HfNbO4 in P-4m2, Ta substituting for Hf, 1 in 4
functional: DFT (PBEsol)
remark: doubtful
density of states within about 0.4 eV of the Fermi level: 0.614 states/eV per atom

BaSrTi<sub>2</sub>O<sub>6</sub> in No. 160, neutral native Ba interstitial (Ba<sub>i</sub>), relative to the pure elements, supercell of 30 atoms
functional: SevenNet-0+D3(BJ) (machine-learned potential)
formation energy: 5.97 eV

(110)-oriented PbSn<sub>4</sub>Se<sub>5</sub> surface in No. 139, thickness t = 12.0 Å
functional: HSE03
electron affinity: 3.38 eV

TaAsP in No. 12
functional: DFT (PBEsol)
lowest optical phonon at the zone centre (negative if imaginary): 131.8 cm⁻¹

Sc2AlN3 in Immm, Hg substituting for Al, under -1.5% of biaxial strain in the (001) plane ({110} on the underlying cubic axes), 1 in 5
functional: HSEsol
largest spin moment on one atom: 0.150 μB

RbAgTiO3 in C2/c
functional: DFT (PBEsol)
mean distance from Ag to its 5 nearest neighbours: 2.544 Å

GeSSe in No. 11, two-dimensional crystal, 2 layers thick
functional: PBE+D3(BJ)
work function: 5.64 eV

α-quartz GeO2 in P3221
functional: DFT (PBEsol)
volume: 13.6 Å³/atom
measured: volume 13.53 Å³/atom (diffraction)